First-principles data

Q: What does HSE06 give for BeZn2Se3 (P3m1)?
A: The V/N is 21.1 Å^3/atom.

Q: What does r2SCAN give for CsCl-type LiPd (No. 221) (biaxial ε∥ = +3%, (111) plane)?
A: The V/N is 13.5 Å^3/atom.
In the lab, unstrained LiPd (Pm-3m) shows a volume of 13.31 Å³/atom (diffraction).